DFT results

Crystal, Symmetry, System, Theory, Remark, Cell volume per atom [A^3/atom], measured
MgNaAs, "P4/nmm, #129", -2.4% (001) biaxial strain, SevenNet-0+D3(BJ) (machine-learned potential), -, 21.2, unstrained MgNaAs (P4/nmm): volume = 23.26 Å³/atom (diffraction)
B₂NP, "P6̄m2, #187", -, SevenNet-l3i5+D3(BJ) (machine-learned potential), doubtful: it relaxed to a cell whose proportions differ from the given one's by over 8%, 11.4, -
SnHfSrBaO₆, "P4/n, #85", -, r2SCAN meta-GGA, -, 13.9, -
Al₂RhRu, "P4/mmm, #123", -, PET-OMat-S (machine-learned potential), -, 13.5, -